Calculated properties

Crystal & Symmetry & Case & observed & Method & Remark & Result \\
\hline
CsNa2TaS4 & I-42m & - & - & Hartree-Fock & - & volume 33.1 Å³/atom \\
Cs2K2ZnP2 & No. 166 & (11-20) in-plane biaxial strain of +1.5% & - & r²SCAN & - & E_strained − E_unstrained 1.653 meV/atom; mean in-plane stress σ∥ (positive = tensile) 0.445 GPa \\
BaCaHf2O6 & No. 44 & - & - & GW (G0W0 from PBEsol) & - & computed electronic band gap 5.75 eV \\
ZnS (zinc sulfide) & No. 156 & (10-10) in-plane biaxial strain of -0.5% & - & HSE & - & minimum optical phonon frequency ω_min at the Γ point (imaginary modes negative) 33.44 cm^-1 \\
BaPdO3 & P63/mmc & - & - & PBE0 & doubtful: it includes the strain energy of another functional's geometry & energy difference ΔE with respect to the P63mc phase 13.18 meV/atom \\
AgGa3As2Se2 & No. 115 & (110) in-plane biaxial strain of -1.2% & - & GGA-PBEsol & - & volume 23.3 Å³/atom \\
hawleyite (cadmium sulfide) & - & -1% axial strain in the [001] direction & unstrained CdS (sphalerite, F-43m): band gap = 2.42 eV (298 K) & HSE & - & computed electronic band gap 1.88 eV \\
CsKPdCl4 & Pmmm & -3% biaxial strain in the (001) plane & - & DFT-LDA & - & volume 28.3 Å³/atom \\
BaIrTe & No. 187 & - & - & PET-OMat-S (machine-learned potential) & - & minimum optical phonon frequency ω_min at the Γ point (imaginary modes negative) 25.95 cm^-1 \\
Na2LaO6I & R-3 & +2% biaxial strain in the (11-20) plane & - & DD-PBE0 & - & computed direct gap Eg,dir 5.733 eV \\
A15 trichromium silicide & - & - & - & DFT-LDA & - & near-Fermi-level density of states (DOS, window half-width ≈ 0.2 eV) 0.677 states/eV per atom \\
Zn5CdO6 & No. 155 & - & - & r²SCAN & - & volume 12.0 Å³/atom \\
Rh3Zn & No. 221 & - & - & GGA-PBEsol & - & electron-phonon coupling strength λ 0.644; 300 K electron mean free path 4.015 nm \\
TlIO3 (thallium(I) iodate) & No. 160 & - & - & SevenNet-l3i5 (machine-learned potential) & - & volume 19.5 Å³/atom \\
YLiSSe & Cmm2 & - & - & r²SCAN & - & minimum optical phonon frequency ω_min at the Γ point (imaginary modes negative) 35.76 cm^-1 \\
Y2Ir3Ga & No. 166 & - & - & GGA-PBEsol & - & near-Fermi-level density of states (DOS, window half-width ≈ 0.2 eV) 0.574 states/eV per atom; polycrystalline shear modulus in the Voigt-Reuss-Hill approximation 69.48 GPa; polycrystalline Young's modulus (Hill) 184.6 GPa; C11 308.6 GPa; C12 110.6 GPa; C13 123.0 GPa \\
Pb3SSeTe & No. 156 & - & - & r²SCAN & - & volume 39.2 Å³/atom \\
LiFeHf2O6 & No. 146 & - & - & Hartree-Fock & - & polycrystalline shear modulus in the Voigt-Reuss-Hill approximation 84.23 GPa; polycrystalline Young's modulus (Hill) 214.5 GPa; C11 311.0 GPa; C12 125.9 GPa; C13 74.51 GPa; C33 263.0 GPa \\
ordered ZnSe0.25Te0.75 & No. 121 & - & - & PET-OMAD-S (machine-learned potential) & - & polycrystalline shear modulus in the Voigt-Reuss-Hill approximation 23.74 GPa; polycrystalline Young's modulus (Hill) 61.73 GPa; C11 71.68 GPa; C12 41.83 GPa; C13 41.34 GPa; C33 71.19 GPa \\
orthorhombic lanthanum gallate & - & shear strain of +3.6% between the [100] and [010] directions & - & GGA-PBEsol & - & E_strained − E_unstrained 4.462 meV/atom; τ 3.344 GPa \\
AlB2-type magnesium diboride & - & -3% axial strain in the [11-20] direction & unstrained MgB2 (P6/mmm): volume = 9.68 Å³/atom (diffraction) & PET-OMAD-S (machine-learned potential) & - & volume 9.3 Å³/atom \\
CaTiAu2Ge & I-4m2 & - & - & r²SCAN & - & formation energy per atom -0.54 eV/atom \\
LaTiPd2 & No. 123 & - & - & BEEF-vdW & - & formation energy per atom -0.55 eV/atom \\
FePt2Ni & P4/mmm & -1.5% uniaxial strain along [001] & - & rev-vdW-DF2 & - & volume 13.4 Å³/atom \\